{"compound": "Mg2Pd2TeSeO12", "space_group": "No. 5", "method": "HSE03", "computed lowest direct band-gap energy E_dir [eV]": 3.359}
{"compound": "YSc3O6", "space_group": "No. 148", "method": "WC", "computed lowest direct band-gap energy E_dir [eV]": 4.160}
{"compound": "GaBr2", "space_group": "No. 12", "system": "at a pressure of 6 GPa", "method": "GW (G0W0 from r2SCAN)", "computed lowest direct band-gap energy E_dir [eV]": 4.419, "median energy of optical transitions [eV]": 8.815}
{"compound": "Sr4N2FBr", "space_group": "No. 166", "method": "DFT-LDA", "computed lowest direct band-gap energy E_dir [eV]": 1.615}
{"compound": "Hg2PbSiP4", "space_group": "No. 82", "method": "PBE0", "computed lowest direct band-gap energy E_dir [eV]": 1.146}
{"compound": "C12H10Cl2HgN2O4", "space_group": "No. 2", "system": "-1.5% biaxial strain parallel to (001)", "method": "rVV10", "computed lowest direct band-gap energy E_dir [eV]": 2.023}
{"compound": "SiGe5N8", "space_group": "No. 6", "method": "GW (G0W0 from r2SCAN)", "computed lowest direct band-gap energy E_dir [eV]": 4.631}
{"compound": "LaInAl2O6", "space_group": "R32", "method": "HSE06@PBE", "computed lowest direct band-gap energy E_dir [eV]": 3.492}
{"compound": "Sc5Ga3N8", "space_group": "No. 21", "method": "GGA-PBEsol", "computed lowest direct band-gap energy E_dir [eV]": 0.999}
{"compound": "Ba3SrPb2O8", "space_group": "No. 38", "method": "DFT-LDA", "computed lowest direct band-gap energy E_dir [eV]": 1.392}
{"compound": "K3AsP2", "space_group": "No. 15", "system": "uniaxially strained by +1.6% along [100], zero transverse strain", "method": "DD-r2SCANH", "computed lowest direct band-gap energy E_dir [eV]": 1.540}
{"compound": "BeHgZnCdS4", "space_group": "Cm", "method": "HSE", "computed lowest direct band-gap energy E_dir [eV]": 2.246, "hole effective mass (harmonic mean over directions) [m_0]": 0.424}
{"compound": "Rb4LiI5", "space_group": "No. 71", "method": "r²SCAN", "computed lowest direct band-gap energy E_dir [eV]": 4.201}
{"compound": "chalcopyrite-type ZnSiP2", "method": "HSE", "computed lowest direct band-gap energy E_dir [eV]": 2.006, "experimental value": "smallest direct gap = 2.96 eV (298 K)"}
{"compound": "Cu2ZnSiSe4", "space_group": "Pmn21", "system": "+1% biaxial strain in the (010) plane", "method": "r2SCANh", "computed lowest direct band-gap energy E_dir [eV]": 1.536, "experimental value": "unstrained Cu2ZnSiSe4 (wurtz-stannite, Pmn21): smallest direct gap = 2.35 eV (300 K)"}
{"compound": "Ba2La2Cu2Se3S3", "space_group": "No. 6", "system": "+1.5% biaxial strain parallel to (001)", "method": "HSE", "computed lowest direct band-gap energy E_dir [eV]": 1.870, "strain energy per atom [meV per atom]": 3.654, "⟨σ_∥⟩ (tension positive) [GPa]": 1.337}
{"compound": "ZnO", "space_group": "No. 87", "method": "r2SCANh", "computed lowest direct band-gap energy E_dir [eV]": 2.362, "experimental value": "ZnO (wurtzite, P63mc): band gap = 3.4 eV (300 K)"}
{"compound": "C18H10Cl2O2S2", "space_group": "No. 2", "method": "evGW0@r2SCAN", "computed lowest direct band-gap energy E_dir [eV]": 3.163, "experimental value": "optical gap = 2.08 eV (295 K, optical spectroscopy)"}
{"compound": "H4Hg2As2BrCl", "space_group": "Pmm2", "method": "SCAN+rVV10", "computed lowest direct band-gap energy E_dir [eV]": 2.130}
{"compound": "rocksalt YN", "space_group": "No. 225", "system": "-1% biaxial strain parallel to (111)", "method": "HSE", "computed lowest direct band-gap energy E_dir [eV]": 1.463, "strain energy per atom [meV per atom]": 3.680, "⟨σ_∥⟩ (tension positive) [GPa]": -4.116, "experimental value": "unstrained YN (Fm-3m): smallest direct gap = 1.45 eV (powder, optical absorption edge)"}
{"compound": "Ba3In2O6", "space_group": "No. 139", "system": "[100] axis strained uniaxially by +1.5%", "method": "r²SCAN", "computed lowest direct band-gap energy E_dir [eV]": 1.904}
{"compound": "C16H11ClO", "space_group": "No. 1", "system": "+1% biaxial strain parallel to (001)", "method": "CAM-B3LYP", "computed lowest direct band-gap energy E_dir [eV]": 5.799}
{"compound": "Rb3Cs3Cd6AsP5", "space_group": "No. 157", "system": "[1-100] axis strained uniaxially by -2.25%", "method": "HSE", "computed lowest direct band-gap energy E_dir [eV]": 0.777, "strain energy per atom [meV per atom]": 4.174, "uniaxial normal stress (compression negative) [GPa]": -1.681}
{"compound": "CdPb5O6", "system": "sheet", "method": "WC", "computed lowest direct band-gap energy E_dir [eV]": 2.335}